Simulation summary

## orthorhombic Sr2CdSb2(010) slab (space group Cmc21), film thickness 8.8 Å
HSE12 results
ionization potential (IP): 3.32 eV

## triclinic V8GaC4 (space group P-1), neutral vacant vanadium site (Va_V) (site 4 of 4), supercell size: 26 atoms
mBEEF results
electronic density of states near the Fermi level (within about 0.4 eV): 0.667 states/eV per atom

## monoclinic CdHgZnS3 (space group P21), tin at the mercury position (Sn_Hg), substitution level 1/6
HSE06 results
computed widest gap in the density of states around EF: 1.097 eV
computed ε(lowest unoccupied) − ε(highest occupied): 1.097 eV

## orthorhombic Fr2TeS2 (space group Cmc21)
HSE06 results
length of lattice vector a: 8.056 angstrom
b-axis length: 11.65 angstrom
cell parameter along the c axis: 8.489 angstrom
calculated density: 5.315 g/cm^3
nearest-neighbor distance averaged over all atoms: 2.897 angstrom
shortest interatomic distance: 2.390 angstrom

## monoclinic Cd3Hg2S3Se2(100) slab (space group C2), film thickness 18.8 Å
PET-MAD-S 1.6 (machine-learned potential) results
specific surface energy: 0.52 J m⁻²

## tetragonal Sr2ZnTe2F2 (space group P-4m2), oxygen at the fluorine position (O_F) (site 2 of 2), substitution level 1/8
r2SCAN0 results
computed ε(lowest unoccupied) − ε(highest occupied): 0.000 eV
total magnetic moment per cell: 1 μB
largest on-site spin moment: 0.109 μB

## trirutile-type MgTa2O6, calcium at the tantalum position (Ca_Ta), substitution level 1/8
PBEsol results
remark: doubtful: the moment doesn't fit the electron count, so bands are partly filled on this k-mesh
computed widest gap in the density of states around EF: 2.969 eV
computed ε(lowest unoccupied) − ε(highest occupied): 0.000 eV
lab value: undoped MgTa2O6 (P42/mnm): band gap = 4.28 eV (absorption edge in optical transmission)

## orthorhombic Mo2BC(001) slab (space group Cmcm), film thickness 9.1 Å
r2SCAN results
electron work function: 4.38 eV

## Hf2ZrS4Te2 (space group P3m1)
rVV10 results
electronic density of states near the Fermi level (within about 0.4 eV): 0.257 states/eV per atom

## Heusler NbCo2Ga(110) slab, film thickness 8.3 Å
BLYP results
electronic density of states near the Fermi level (within about 0.2 eV): 0.905 states/eV per atom
spin polarization near EF: 4.19 %
largest on-site spin moment: 0.363 μB

## hexagonal ZrFe6Ge6 (space group P6/mmm), neutral vacant germanium site (Va_Ge) (site 2 of 3), supercell size: 39 atoms
PBEsol results
remark: not the ground state
electronic density of states near the Fermi level (within about 0.4 eV): 0.927 states/eV per atom
spin polarization near EF: -32.53 %
total magnetic moment per cell: 26.23 μB
largest on-site spin moment: 1.610 μB

## orthorhombic Ti3Pt3Ge2Si(100) slab (space group Imm2), film thickness 6.2 Å
r2SCAN results
remark: doubtful
electron work function: 4.27 eV

## tetragonal MgLa2YO (space group P4/mmm), neutral vacant magnesium site (Va_Mg), supercell size: 40 atoms
LDA results
electronic density of states near the Fermi level (within about 0.4 eV): 0.839 states/eV per atom

## tetragonal LaIr2GeSi(100) slab (space group I4mm), film thickness 4.1 Å
HISS results
computed energy gap: 0.00 eV

## Pb8Se3Te4S (space group Pm)
vdW-DF3-opt1 results
remark: doubtful: it includes the strain energy of another functional's geometry
heat of formation: -0.45 eV per atom

## orthorhombic ordered InAs0.4Sb0.6 (space group Imm2)
PBEsol results
frequency of the lowest Γ-point optical mode (negative values denote imaginary frequencies): 34.85 1/cm